Calculations on Cd2Zr3O8 (C2/m) with r2SCAN+D3(BJ)-ATM yield a mean electronic relative permittivity of 4.153 and a long-wavelength refractive index (mean over directions) of 2.038.

Calculations on ZrV5 (P2/m) with PBEsol yield a volume of 14.4 Å³/atom.

Calculations on HgTlAs3O6 (R3) with r2SCAN yield a hole mass (harmonic mean over directions) of 1.350 m_e.

Calculations on Ir4P4Te3S (R3) (+3% biaxial strain in the (0001) plane) with r2SCAN yield a volume of 18.5 Å³/atom.

With PBEsol, we obtain for PbSi3 (C2/m) a formation energy of 0.30 eV/atom.

With r2SCAN, we obtain for Zr3PdPt2Zn3In3 (Imm2) (at 20 GPa) a longest distance from Zn to its first shell of neighbours of 3.221 Å and a change in volume of -10.72 %.

Calculations on Rb2HfCl2I4 (C2/m) (+0.5% uniaxial strain parallel to [100]) with HSEsol (remark: without LO-TO splitting) yield a highest zone-center phonon frequency of 298 cm-1.

Calculations on ordered Hf2In0.5Al0.5 (P-6m2) with PBEsol yield a resistivity times mean free path, ρλ (in the basal plane) of 14.87 10⁻¹⁶ Ω m², a resistivity times mean free path, ρλ (along c) of 8.551 10⁻¹⁶ Ω m², a Poisson's ratio (Hill average) of 0.295, a longitudinal speed of sound in a polycrystal of 4.048 km/s, a transverse speed of sound in a polycrystal of 2.183 km/s and an elastic Debye temperature of 266.5 K.

With SCAN, we obtain for Mo2SnC (P-6m2) a volume of 14.4 Å³/atom.

With PBEsol+U, we obtain for Cd2Mg3ZnTe6 (P1) a mean electron effective mass of 0.12 m_e.

Calculations on Cu2In4SbPTe4 (C222) with r2SCAN0 yield a volume of 29.9 Å³/atom.

With HSE06, we obtain for Ni2PtAl3 (Cmmm) a formation energy of -0.85 eV/atom.

With HSE06, we obtain for In2Al4P3As3 (P3m1) (-2% biaxial strain in the (0001) plane) a lattice constant a of 3.961 Å, a lattice constant c of 20.07 Å, a density of 3.991 g/cm³, a mean distance to the nearest neighbour of 2.421 Å, a shortest distance from Al to its first shell of neighbours of 2.354 Å and a longest distance from Al to its first shell of neighbours of 2.456 Å.

Calculations on Ba3Sb2O8 (R-3m) with PBEsol yield a lowest optical phonon at the zone centre (negative if imaginary) of -62.05 cm⁻¹.

With HSE12s+SOC, we obtain for Co4PtAl5 (P4/mmm) a theoretical band gap of 0.00 eV.

Experiment gives MgGeO3 (R-3) a volume of 9.67 Å³/atom (diffraction). Calculations on ilmenite-type magnesium metagermanate (R-3) with r2SCAN+D3(BJ) yield a volume of 9.6 Å³/atom.